Task: estimate the r2SCAN meta-GGA result for a neutral Pt-on-Pd antisite in Fe6PtPd in P4/mmm (32-atom cell, from the pure elements) (remark: doubtful: it includes the strain energy of another functional's geometry).
Answer: defect formation energy -0.62 eV

Task: estimate the DFT (PBEsol) result for the Ti_Sc defect in Sc2InN3 in Immm (1 in every 10 substituted).
Answer: lattice constant a 3.203 Å, lattice constant b 4.516 Å, lattice constant c 9.576 Å, mean distance from the doped site to its 6 nearest neighbours 2.165 Å and change in volume per atom -1.065 %

Task: estimate the RPBE result for the (010) surface of baddeleyite-type TiO2 in P21/c (7.3 Å film).
Answer: ionization energy 5.34 eV
Measurements on TiO2 (phase not stated) find an ionisation energy of 7.3 eV.

Q: What does PET-OMat-S (machine-learned potential) give for Ca2Si2As2PBr3 in Cm (remark: doubtful: the cell and its end members may not have kept one structure)?
A: The energy of mixing from Ca2Si2As3Br3 and Ca2Si2P3Br3 in the Cm structure is -0.595 meV/atom.

Task: estimate the r2SCAN meta-GGA result for the Br_Se defect (next to 3 Bi) in a sheet of Bi3SbSe3Te3 (1 in every 6 substituted) (remark: doubtful).
Answer: net spin moment of the cell 0.333 μB and largest spin moment on one atom 0.026 μB

Task: estimate the DFT (PBE) result for the (0 0 1) facet of ε-FeSi in P2_13 (11.1 Å thick) (remark: doubtful: it includes the strain energy of another functional's geometry).
Answer: surface energy 2.40 J/m2

Q: What does DFT (PBE) give for the (11-20) surface of hexagonal FeSe in P63/mmc (3.8 Å film)?
A: The work function is 5.29 eV.
Experimentally, FeSe (P4/nmm) has a work function of 5.05 eV (on the (001) face, by laser photoemission, on a cleaved crystal).

Task: estimate the DFT (PBEsol) result for a sheet of WS2.
Answer: ionization energy 5.70 eV

Q: What does DFT (PBEsol) give for the (0 1 0) facet of Ge2STe in Cm (8.1 Å thick)?
A: The electron affinity is 4.07 eV.

Task: estimate the CHGNet 0.3.0 (machine-learned potential) result for a two-dimensional crystal of CrCl3.
Answer: mean in-plane Young's modulus of the sheet 29.03 N/m

Task: estimate the DFT (PBEsol) result for Au3Mg2Zn in P-3m1.
Answer: resistivity times mean free path, ρλ (in the basal plane) 9.433 10⁻¹⁶ Ω m², resistivity times mean free path, ρλ (along c) 9.264 10⁻¹⁶ Ω m² and energy of mixing from AuZn and AuMg in the Pm-3m structure -3.960 meV/atom

Task: estimate the r²SCAN+rVV10 result for HfTe2 in P-3m1.
Answer: density of states within about 0.4 eV of the Fermi level 0.222 states/eV per atom

Task: estimate the RPBE result for the Cu_i⁰ defect in Na4SnO4 in P-1 (pure-element reservoirs, 36-atom supercell) (remark: doubtful: it includes the strain energy of another functional's geometry).
Answer: defect formation energy 3.30 eV

Q: What does DFT-LDA give for a two-dimensional crystal of 2H-MoTe2 (2 monolayers)?
A: The ionization energy is 5.01 eV.
In the lab, MoTe2 (P63/mmc) shows an ionisation energy of 4.9 eV ((0001) face, photoemission).

Task: estimate the PBE+D3(BJ) result for a two-dimensional crystal of WSSe in R3m (2 monolayers).
Answer: mean distance to the nearest neighbour 2.454 Å, height between the outermost atoms 9.527 Å and mean spacing of the layers 6.265 Å

Task: estimate the HSE06@PBE result for the (0 1 0) facet of HfZrO4 in Pc (5.0 Å thick).
Answer: calculated band gap 5.21 eV